First-principles data

Within rSCAN, cubic MgZrRhCu (space group F-43m) is found to have a density of electronic states g(E) within roughly 0.2 eV on either side of the Fermi level of 0.686 states/eV per atom and an average electron speed at the Fermi level of 4.782 10⁵ m/s.
tetragonal YAuCuSi2 (space group I-4m2) was studied in HSE06 (remark: without LO-TO splitting), where its maximum zone-center phonon frequency (no LO-TO splitting) equals 494 1/cm.
Within r2SCAN, LaCuSnS3 (space group P21/m) (remark: doubtful: it relaxed to a cell whose proportions differ from the given one's by over 8%) is found to have a m_e* of 0.96 m_e.
Within PBEsol, cubic AuNi (space group Pm-3m) (remark: without LO-TO splitting) is found to have a maximum zone-center phonon frequency (no LO-TO splitting) of 210 1/cm.
KNaLi2S2 (space group P4mm) was studied in r2SCAN, where its volume equals 19.8 Å^3/atom.
Within GFN1-xTB (tight binding), Cu8Al (space group I4/mmm) is found to have a lowest optical phonon frequency at Γ (imaginary shown as negative) of 28.41 1/cm.
1T-palladium diselenide (-2% strain applied along the [0001] axis) was studied in OFR2, where its volume equals 19.4 Å^3/atom. In the lab, unstrained PdSe2 (Pbca) shows a volume of 21.20 Å³/atom (diffraction).
Within PBEsol, hexagonal TiCu2Ga (space group P63/mmc) is found to have a density of electronic states g(E) within roughly 0.2 eV on either side of the Fermi level of 0.473 states/eV per atom, a Voigt–Reuss–Hill shear modulus of 69.29 GPa, a VRH-averaged elastic modulus E of 179.7 GPa, a stiffness matrix element C11 of 247.5 GPa, a stiffness matrix element C12 of 121.4 GPa and a stiffness matrix element C13 of 81.26 GPa.
Within r2SCAN, tetragonal Sr2Ca4GeO8 (space group I4/mmm) is found to have a theoretical bandgap energy of 2.54 eV.
BaCa3O4 (space group Cmmm) was studied in HSE06, where its theoretical smallest direct gap equals 4.362 eV.
Within r2SCAN, tetragonal La2SbSe (space group P4/mmm) is found to have a theoretical bandgap energy of 0.00 eV.
tetragonal Mn2AlSi (space group I4mm) was studied in PET-OMat-S (machine-learned potential) (remark: without LO-TO splitting), where its maximum zone-center phonon frequency (no LO-TO splitting) equals 420 1/cm.
Within PBEsol on HSE06 bands+SOC, monoclinic AlB2N3 (space group Cm) ((001) plane strained biaxially by +2%) is found to have an isotropic average of the electron mobility at T = 300 K of 94.99 cm2/V·s, an average electron mobility μ_e parallel to the strain plane at 300 K of 103.5 cm2/V·s and a μ_e,⊥(300 K) along the strain-plane normal of 77.94 cm2/V·s.
tetragonal Ga2AlPAs2 (space group I-4m2) was studied in BEEF-vdW, where its bulk modulus K equals 66 GPa.
rhombohedral CsRb2WO3F3 (space group R3) was studied in r2SCAN, where its bulk modulus K equals 36 GPa.
Within PBEsol, pyrochlore yttrium hafnate (space group Fd-3m) is found to have an E_f of -3.59 eV/atom.